Computed values

| Formula | Symmetry | Case | experimental value | Method | Computed smallest direct gap [eV] |
|---|---|---|---|---|---|
| chalcopyrite AlCuS₂ | - | (110) face, t_film = 3.8 Å | bulk AlCuS2 (chalcopyrite, I-42d): band gap = 3.5 eV (298 K) | DFT-LDA | 2.812 |
| HfSSe | No. 12 | free-standing 2D crystal, 2 monolayers | - | HSE06@PBE | 1.543 |
| layered perovskite TiSr₂O₄ | - | (001) face, t_film = 18.8 Å | - | WC | 2.080 |
| CuH | No. 186 | - | - | PBE+D3 | 1.492 |
| Sn₂S₃Se | No. 8 | - | - | r2SCAN+rVV10 | 1.556 |
| 1T-HfSe₂ | No. 164 | free-standing 2D crystal, 5 monolayers | bulk HfSe2 (1T, P-3m1): smallest direct gap = 2.02 eV (reflectivity) | HSE06@PBE | 2.328 |
| Sn₂GeZnO₄ | No. 6 | - | - | MS2 | 1.915 |
| CdPb3O4 | P4mm | sheet, 1 layer | - | PBE+D3(BJ) | 1.762 |